Simulation summary

Q: What does CHGNet 0.3.0+D3(BJ) (machine-learned potential) give for perovskite cesium cadmium fluoride (under uniaxial strain of +1.2% in the [001] direction)?
A: The V/N is 18.6 Å³ per atom.

Task: estimate the r2SCAN result for Se2Sr (I4/mcm).
Answer: V/N 27.9 Å³ per atom

Task: estimate the PBE result for Ni6Pt (R-3m) (spin-paired calculation).
Answer: relative energy E_rel (FM-initialized state taken as zero) 60.61 meV per Ni atom

Task: estimate the LDA result for rocksalt strontium selenide (biaxially strained by +3% in the (001) plane) (remark: without LO-TO splitting).
Answer: highest phonon wavenumber at q = 0 (without LO–TO splitting) 156 1/cm
In experiments on unstrained SrSe (Fm-3m), the zone-centre TO phonon is 141 cm⁻¹.

Task: estimate the PBE result for SrTi2HfO6 (R32).
Answer: density of states within about 0.2 eV of the Fermi energy 0.391 states/eV per atom, near-E_F spin polarization 53.42 % and largest local spin magnetic moment μ_spin 0.488 Bohr magnetons

Task: estimate the r²SCAN+rVV10 result for WS3 (tungsten trisulfide) (P-42_1m).
Answer: calculated energy band gap 0.81 eV

Q: What does PET-OMat-S (machine-learned potential) give for AlCuTi2 (Pmmm)?
A: The Hill-averaged shear modulus G_H is 53.56 GPa, the aggregate Young's modulus Y (VRH) is 138.9 GPa, the Poisson's ratio (Voigt–Reuss–Hill average) is 0.296, the isotropic aggregate V_P is 6.032 km/s, the transverse elastic wave velocity in the polycrystal is 3.244 km/s and the Debye temperature Θ_D from the average sound velocity is 435.4 K.

Task: estimate the PBEsol result for SnC (P63mc).
Answer: V/N 15.9 Å³ per atom

Task: estimate the revPBE result for LiNbO3-type lithium tantalate (initial space group R3c).
Answer: V/N 11.2 Å³ per atom
As measured, LiTaO3 (R3c) has a volume of 10.57 Å³/atom (293 K, diffraction).

Q: What does PBEsol give for As2Mg3O2Sr2 (I4/mmm)?
A: The density is 4.298 g/cm^3, the mean NN distance is 2.450 angstrom, the length of lattice vector a is 4.166 angstrom, the c-axis lattice parameter is 19.15 angstrom and the ⟨d_NN⟩ (Sr site, 4-fold coordination) is 2.608 angstrom.

Q: What does PBE+D3(BJ) give for AsI4Li (C2/m)?
A: The density is 5.054 g/cm^3, the mean NN distance is 2.876 angstrom, the length of lattice vector a is 13.54 angstrom, the unit cell dimension b is 4.069 angstrom, the c-axis lattice parameter is 7.114 angstrom and the lattice angle β of the conventional cell is 98.86 °.

Task: estimate the r2SCAN result for ordered SnCd0.5Zn0.5O2 (P4/mmm).
Answer: lowest zone-center optical phonon frequency (negative if imaginary) -363.2 1/cm